Al3PSb2 (space group I-4m2), -1% (110) biaxial strain; DFT-PBEsol; volume 25.8 Å³/atom
Cs2TiF6 (cesium titanium fluoride) (space group P-3m1); mBEEF; volume 19.3 Å³/atom [observed: volume 18.59 Å³/atom (295 K, diffraction)]
TiAuZnAl (space group F-43m); r²SCAN+SOC; volume 15.7 Å³/atom
D1a Ni4Mo; DFT (LDA); volume 10.9 Å³/atom [observed: volume 11.66 Å³/atom (diffraction)]
In2Zn2NiPdTi2 (space group P-4m2); HISS; volume 15.6 Å³/atom
Sn2Ge9C (space group P3m1); r²SCAN+SOC; volume 23.0 Å³/atom
In2Se (indium selenide) (space group P-3m1); rSCAN; volume 27.7 Å³/atom
Ba3InO (barium indium oxide) (space group Pm-3m); DFT (r2SCAN); volume 33.4 Å³/atom
Al3GaP3N (space group Pmm2); PET-OMAD-S (machine-learned potential); volume 17.3 Å³/atom
NaO (sodium oxide) (space group P63/mmc); DFT (r2SCAN); volume 12.1 Å³/atom [observed: NaO (P-62m): volume 12.40 Å³/atom (diffraction)]
ordered Zr0.5Ti0.5F2 (space group Pm); DFT (LDA); volume 11.8 Å³/atom
Cu6AsN (space group Fm-3m); SOGGA11; volume 19.1 Å³/atom
Ti2W2Ge3Si5 (space group P4mm); DFT (r2SCAN); volume 14.3 Å³/atom
La-Rh compound La2Rh (space group P-3m1); DFT-PBEsol; volume 31.8 Å³/atom
SrAgIn2Sn (space group I4mm); DFT (LDA); volume 25.3 Å³/atom
Ir-Cu-Zn compound Ir2CuZn (space group P4mm), -0.75% uniaxial strain parallel to [100]; DFT (LDA); volume 13.0 Å³/atom
Ir4P4Te3S (space group R3); r²SCAN0; volume 17.4 Å³/atom
RbScO2 (space group P63/mmc); PET-OMAD-S (machine-learned potential); volume 14.3 Å³/atom [observed: volume 14.63 Å³/atom (diffraction)]
NaHS (space group I4/m), +1.2% (001) biaxial strain; SevenNet-0 (machine-learned potential); volume 19.3 Å³/atom
ordered Si0.5Sn0.25Ge0.25 (space group Cc), +1% uniaxial strain parallel to [001]; HSEsol; volume 23.6 Å³/atom
SrGaAlS4 (strontium gallium aluminum sulfide) (space group P4/nbm); r²SCAN0; volume 23.6 Å³/atom
Y3HfN4 (space group Cmmm); PET-OMat-S (machine-learned potential); volume 13.8 Å³/atom
Zr-Nb-Al compound ZrNbAl (space group P63/mmc); HSEsol; volume 18.2 Å³/atom
Pb2BiNbO6 (lead bismuth niobium oxide) (space group P4/mmm); PBEsol+U; volume 15.0 Å³/atom